Computed values

AuNiPdSn (P3m1), biaxial ε∥ = -1%, (11-20) plane | PBEsol | a-axis lattice constant 3.977 angstrom | length of lattice vector c 5.080 angstrom | calculated density 11.33 g/cc | average nearest-neighbour interatomic distance 2.501 angstrom | d_min(Au–first shell) 2.509 angstrom | largest Au–ligand distance in the first coordination shell 2.836 angstrom
CsMn2P2 (I4/mmm), -0.8% biaxial strain in the (001) plane | PBEsol | a-axis lattice constant 3.727 angstrom | length of lattice vector c 14.57 angstrom | calculated density 5.001 g/cc | average nearest-neighbour interatomic distance 2.510 angstrom | d_min(Mn–first shell) 2.249 angstrom | largest Mn–ligand distance in the first coordination shell 2.249 angstrom; vs lab value: unstrained CsMn2P2 (I4/mmm): a = 4.098, c = 14.215 Å (diffraction)
Ag3Na3NiO4 (P63mc) | PBE+U | a-axis lattice constant 8.799 angstrom | length of lattice vector c 5.405 angstrom
Al2InN5Sc2 (Immm), at 4.5 GPa | PBEsol | a-axis lattice constant 3.069 angstrom | cell length b 4.390 angstrom | length of lattice vector c 15.24 angstrom | calculated density 5.316 g/cc | average nearest-neighbour interatomic distance 2.106 angstrom | d_min(N–first shell) 2.062 angstrom
CrInO7Zn4 (P63/mmc) | PBE+U | a-axis lattice constant 3.337 angstrom | length of lattice vector c 33.44 angstrom
Bi3In5 (I4/mcm), uniaxial strain ε = +0.75% along [110] | PBE | a-axis lattice constant 8.453 angstrom | length of lattice vector c 13.27 angstrom | calculated density 8.417 g/cc | average nearest-neighbour interatomic distance 3.262 angstrom | d_min(In–first shell) 3.212 angstrom | largest In–ligand distance in the first coordination shell 3.924 angstrom; vs lab value: unstrained Bi3In5 (I4/mcm): a = 8.544, c = 12.68 Å (X-ray powder diffraction)
HfNbNi2 (P4/mmm), at 6 GPa | PBEsol | a-axis lattice constant 3.023 angstrom | length of lattice vector c 6.236 angstrom | calculated density 11.33 g/cc | average nearest-neighbour interatomic distance 2.636 angstrom | d_min(Ni–first shell) 2.626 angstrom | largest Ni–ligand distance in the first coordination shell 3.186 angstrom
La3NiO6 (Cmc21) | PBE+U | a-axis lattice constant 9.434 angstrom | cell length b 11.86 angstrom | length of lattice vector c 5.688 angstrom
Co2F8Lu (I-42m) | PBE+U | a-axis lattice constant 4.847 angstrom | length of lattice vector c 11.06 angstrom
AlGaNSb (R3m) | rVV10 | a-axis lattice constant 3.206 angstrom | length of lattice vector c 26.50 angstrom | calculated density 4.909 g/cc | average nearest-neighbour interatomic distance 2.132 angstrom
Gd3Na3Sb4Zn (Cmc21) | PBE+U | a-axis lattice constant 10.15 angstrom | cell length b 17.56 angstrom | length of lattice vector c 7.056 angstrom
Li2NbO6Ta (R3), biaxial ε∥ = +1%, (0001) plane | PBEsol | a-axis lattice constant 5.189 angstrom | length of lattice vector c 13.71 angstrom | calculated density 5.978 g/cc | average nearest-neighbour interatomic distance 1.940 angstrom | d_min(Li–first shell) 2.065 angstrom | largest Li–ligand distance in the first coordination shell 2.292 angstrom